First-principles data

r²SCAN+D3(BJ) predicts that CuC2N3 [Cmcm] has a volume of 12.8 Å³/atom. r2SCAN meta-GGA gives HfNi₃Zn₄ [I4/mmm] a volume of 13.4 Å³/atom. AM05 predicts that CrIr [Pmma] has a volume of 12.6 Å³/atom. PET-MAD-S 1.6 (machine-learned potential) gives IrRhZnGa [F4̄3m] a volume of 13.5 Å³/atom. optB86b-vdW gives ZrTi₃N₂ [Amm2] a volume of 13.2 Å³/atom. r2SCAN meta-GGA predicts that Ti₄TaCo₃ [P4/mmm] has a volume of 14.0 Å³/atom. PET-OMAD-S (machine-learned potential) predicts that Ta4Nb2V [Cmmm] has a volume of 17.2 Å³/atom. DFT-LDA predicts that GaS [R-3m] has a volume of 20.8 Å³/atom. Measurements on GaS (P63/mmc) find a volume of 21.57 Å³/atom (diffraction). LAK gives AuSn₂Sb [R3̄m] (+1% (0001) biaxial strain) a volume of 28.5 Å³/atom. TM gives ZrAl₂ (zirconium dialuminide) [P6/mmm] a volume of 17.7 Å³/atom. DFT (PBEsol) predicts that Mg₂CdHg₄S₇ [R3m] has a volume of 24.4 Å³/atom. HSE06 hybrid DFT predicts that NiCu3Ag2 [P-3m1] (-1% uniaxial strain along [0001]) has a volume of 13.7 Å³/atom. MS-B86bl predicts that K₂MgGeSe₃S [Cm] has a volume of 28.5 Å³/atom. AFQMC predicts that BeO [Fm-3m] has a volume of 6.0 Å³/atom. Experimentally, BeO (P63mc) has a volume of 6.90 Å³/atom (diffraction). HSE06 hybrid DFT predicts that MnAgZnIn [P4mm] (remark: doubtful: it relaxed to a cell whose proportions differ from the given one's by over 8%) has a volume of 17.9 Å³/atom. DFT-LDA predicts that Cd4SnTe5 [Immm] has a volume of 27.2 Å³/atom.